Crystal	Space group	Case	Theory	Result	experimental value
tetragonal Ti₅Mn₄Ga	P4/mmm	-	GGA-PBEsol	density 6.63 g/cm³; energy above competing phases 5 meV/atom; states at Fermi level 0.78 per eV per atom	-
hexagonal hafnium nitride	P6₃/mmc	non-spin-polarized	r²SCAN	energy of formation -1.77 eV per atom	HfN (cubic, Fm-3m): formation enthalpy = -369 kJ/mol (298 K)
orthorhombic Hf₄CoC₂	Cmcm	-	r²SCAN	largest atomic moment 0.66 μB; magnetisation 0.00 T; size of the spin polarisation at Fermi level 0.00 %; lead of parallel spins over the best other order -7 meV per magnetic atom	-
triclinic C₁₉N	P-1	-	HSE	theoretical band gap 0.41 eV	-
chalcopyrite CdSiAs2	I-42d	light: 638, lifetime: 1, gap: HSE06, bands: semilocal	a photovoltaic cell's simulation (drift-diffusion, with HSE06's gap and AMSET on r2SCAN's bands)	cell efficiency under the laser at 638 nm 42.9 %; open-circuit voltage under the laser at 638 nm 1.02 V; short-circuit current per watt under the laser at 638 nm 509 mA/W; fill factor under the laser at 638 nm 83 %	-
monoclinic GeRu₂O₅	C2/c	compare: mixture	BEEF-vdW	formation energy in BEEF-vdW -1.019 eV per atom; spread of the formation energy over BEEF-vdW's ensemble 0.235 eV per atom; spread of the energy above the mixture of its competing phases 24 meV per atom; share of the ensemble in which it lies below the mixture of its competing phases 0.00 %	-
triclinic Ag₄RuO₅	P-1	-	r²SCAN	density 7.56 g/cm³; energy above competing phases 31 meV/atom; cohesive energy 3.64 eV/atom; states at Fermi level 0.24 per eV per atom	-
alpha-manganese dioxide	-	-	r2SCANh	volume 11.1 Å³ per atom	volume = 11.43 Å³/atom (diffraction)
orthorhombic yttrium monocarbide	Cmc2₁	-	r2SCAN+rVV10	largest atomic moment 0.07 μB; magnetisation 0.00 T; size of the spin polarisation at Fermi level 0.00 %; lead of parallel spins over the best other order -4 meV per magnetic atom	-
cubic AgInCr₄Se₈	F-43m	-	r²SCAN	largest atomic moment 2.94 μB; magnetisation 0.45 T; lead of parallel spins over the best other order 7 meV per magnetic atom	-
monoclinic Hg₄SiO₄	C2/m	-	r2SCAN+rVV10	energy of formation -1.21 eV per atom	-
monoclinic Fe₂O₂(OH)₂·H₂O	P2₁	-	r2SCAN+U+rVV10	bulk modulus 108 GPa	-
cubic TiCr₂	Fd-3m	-	r²SCAN	shear modulus 80 GPa; Young's modulus 212 GPa	-
tetragonal TlCuFe₂Se₂S₂	I-4m2	-	r²SCAN	theoretical band gap 0.53 eV	-
triclinic Cs₄MnFe₃O₈	P1	-	HSE	theoretical least direct gap 2.95 eV; density 4.58 g/cm³; energy above competing phases 37 meV/atom	-
tetragonal CoPd₇Se₈	P-4	-	r²SCAN	net moment 0.00 μB per atom	-